CsHgSe<sub>3</sub>Y (Cmcm) was studied in revPBE+D3, where its cell parameter a equals 4.199 Å, its lattice parameter b equals 15.973 Å and its lattice parameter c equals 10.966 Å. In experiments on it, a = 4.223, b = 15.839, c = 10.997 Å (153 K, diffraction, on the paper's own axes). Within r2SCAN, tetragonal TlInTe2 (I4/mcm) is found to have a cell parameter a of 8.657 Å and a lattice parameter c of 7.278 Å. Experiment gives it a = 8.478, c = 7.186 Å (diffraction). Within BEEF-vdW, BiCsGeS<sub>4</sub> (P2<sub>1</sub>/c) is found to have a cell parameter a of 6.776 Å, a lattice parameter b of 7.149 Å, a lattice parameter c of 19.544 Å and an angle between the a and c axes of 111.10 deg. D03 Fe<sub>3</sub>Si was studied in optB88-vdW, where its cell parameter a equals 5.598 Å. Experimentally, it has a = 5.64 Å. chalcopyrite AlCuS<sub>2</sub> (I-42d) was studied in vdW-DF2, where its cell parameter a equals 5.486 Å and its lattice parameter c equals 10.706 Å. In experiments on it, a = 5.323, c = 10.44 Å (chalcopyrite, 298 K). Nb2C (Pnma) was studied in r2SCAN-L, where its cell parameter a equals 10.980 Å, its lattice parameter b equals 3.095 Å and its lattice parameter c equals 4.978 Å. Within r2SCAN0, clathrate-I Au<sub>3</sub>Ba<sub>4</sub>Ge<sub>20</sub> is found to have a cell parameter a of 10.779 Å. Experimentally, it has a = 10.799 Å (diffraction). Within vdW-DF2, monoclinic HfO<sub>2</sub> (P2<sub>1</sub>/c) is found to have a cell parameter a of 5.238 Å, a lattice parameter b of 5.263 Å, a lattice parameter c of 5.446 Å and an angle between the a and c axes of 99.30 deg. When HfO2 (P21/c) is measured, a = 5.116, b = 5.172, c = 5.295 Å (on the paper's own axes). Within r2SCAN, Cu3SbSe3 (Pnma) is found to have a cell parameter a of 8.018 Å, a lattice parameter b of 10.608 Å and a lattice parameter c of 6.838 Å. Experimentally, it has a = 7.981, b = 10.604, c = 6.834 Å (powder, X-ray diffraction, on the paper's own axes). D03-ordered AlFe<sub>3</sub> was studied in PBE, where its cell parameter a equals 5.740 Å. Experimentally, it has a = 5.791 Å (D0_3). Within LAK, CsCl-type CsI (Pm-3m) is found to have a cell parameter a of 4.620 Å. Measurements on CsI (Pm-3m) find a = 4.56 Å (CsCl type (B2), 298 K). CdCs<sub>2</sub>Se<sub>8</sub>Sn<sub>3</sub> (P2<sub>1</sub>2<sub>1</sub>2<sub>1</sub>) was studied in r2SCAN+D4, where its cell parameter a equals 8.005 Å, its lattice parameter b equals 12.856 Å and its lattice parameter c equals 18.638 Å. In the lab, it shows a = 7.934, b = 12.734, c = 18.539 Å (293 K, diffraction, on the paper's own axes).